K2TiF6 (P-3m1), (10-10) surface, 19.8 Å film by DFT-PBEsol -> ionization energy 7.45 eV
Bi<sub>2</sub>Se<sub>3</sub>, 2D sheet by PBEsol+D3(BJ) -> ionization energy 6.02 eV
hexagonal InGaO<sub>3</sub> (P6<sub>3</sub>/mmc), (10-10) surface, 11.5 Å thick film by DFT-PBEsol -> ionization energy 6.06 eV
MoSSe (Pnma), sheet, 2 layers by r²SCAN+D3(BJ)-ATM -> ionization energy 5.47 eV
monoclinic Ga<sub>2</sub>O<sub>3</sub>, (1 0 0) surface, 11.9 Å thick film by PBE+D3 -> ionization energy 7.06 eV
cubic Cu<sub>2</sub>O (Pn-3m), (1 1 1) surface, 7.3 Å thick film by AM05 -> ionization energy 4.91 eV; vs experiment: ionisation energy 5.78 eV ((111) face, 90 K, 6 eV laser photoemission)
orthorhombic Sb<sub>2</sub>Se<sub>3</sub> (Pnma), 2D sheet, 3-layer stack by DFT (LDA) -> ionization energy 5.04 eV; vs experiment: Sb2Se3 (orthorhombic, Pbnm setting, Pnma): ionisation energy 5.13 eV ((100) face, XPS valence band edge and secondary electron cut-off)
alpha-GaGeTe, 2D sheet, 2-layer stack by DFT (LDA) -> ionization energy 4.90 eV
hexagonal diamond Sn, (0001) surface, H-capped slab of thickness 7.6 Å by DFT-PBEsol -> ionization energy 4.58 eV
α-GeTe, (11-20) surface, 6.3 Å thick film by PW91 -> ionization energy 4.99 eV
alpha-CsReO4 (I41/amd), (001) surface, 11.0 Å film by HSE06@PBE -> ionization energy 8.55 eV
monoclinic In<sub>2</sub>ScAlN<sub>4</sub> (Cm), (0 1 0) surface, 3.4 Å thick film by DFT-PBE -> ionization energy 4.93 eV
tetragonal LiBeAs (P4/nmm), (1 0 0) surface, 9.4 Å thick film by DFT-PBEsol -> ionization energy 4.26 eV
trigonal Hf<sub>2</sub>ZrSe<sub>6</sub> (P-31m), 2D sheet, 4-layer stack by PBE+D3(BJ) -> ionization energy 5.44 eV
monoclinic ordered Zr<sub>0.5</sub>Ti<sub>0.5</sub>O<sub>2</sub> (P2<sub>1</sub>/m), (0 1 0) surface, 7.7 Å thick film by DFT (r2SCAN) -> ionization energy 7.70 eV
beta-Si<sub>3</sub>N<sub>4</sub> (P6<sub>3</sub>/m), (0001) surface, 7.3 Å thick film by PBEsol+D3(BJ) -> ionization energy 5.82 eV
Bi<sub>2</sub>S<sub>3</sub>, 2D sheet by HSE06@PBE -> ionization energy 6.31 eV
Zr<sub>3</sub>ClF<sub>5</sub>, 2D sheet by PBEsol+SOC -> ionization energy 4.16 eV
SrH<sub>2</sub>, (001) slab, thickness ~14 Å, Cl replacing the outermost H atoms by DFT-PBEsol -> ionization energy 5.56 eV
half-Heusler ZrPdSn, (1 1 0) surface, 4.5 Å thick film by DFT-PBE -> ionization energy 3.96 eV
CuPt-ordered Ga<sub>0.5</sub>Al<sub>0.5</sub>As, (11-20) surface, 8.1 Å thick film by PBE+D3(BJ) -> ionization energy 5.17 eV
rhombohedral BiSbSTe<sub>2</sub> (R3m), 2D sheet, 1-layer-thick film by PBE+D3 (remark: doubtful) -> ionization energy 4.89 eV
rhombohedral In<sub>2</sub>CS (R3m), (11-20) surface, 7.7 Å thick film by rev-vdW-DF2 -> ionization energy 5.14 eV
monoclinic In<sub>5</sub>GaSe<sub>4</sub>S<sub>2</sub> (Cm), 2D sheet, 2-layer stack by rev-vdW-DF2 (remark: doubtful) -> ionization energy 5.87 eV